Simulation summary

Within PET-OMat-S (machine-learned potential), PdNi₂B [Cmcm] is found to have a V/N of 10.5 Å^3/atom.
ScPt₄In₃ [C2/m] was studied in PET-OMat-S (machine-learned potential), where its V/N equals 18.8 Å^3/atom.
V₂OH₄ [C2/m] was studied in r2SCAN+rVV10, where its V/N equals 6.9 Å^3/atom.
ZrMnGe [Pnma] was studied in DFT (PBEsol), where its V/N equals 15.7 Å^3/atom.
Al₄PSb₃ [Cm] was studied in DFT (PBEsol), where its V/N equals 26.8 Å^3/atom.
WTeO6 [R-3] was studied in DFT (r2SCAN) (remark: doubtful: two programs disagree under PBEsol), where its V/N equals 12.2 Å^3/atom.
orthorhombic antiperovskite Sr₃SiO was studied in DFT (PBEsol), where its V/N equals 24.9 Å^3/atom. Experimentally, Sr3SiO (Pnma) has a volume of 25.54 Å³/atom (diffraction).
Within DFT (r2SCAN), Y₂Sc₂CSn₂ [I4/mmm] is found to have a V/N of 23.1 Å^3/atom.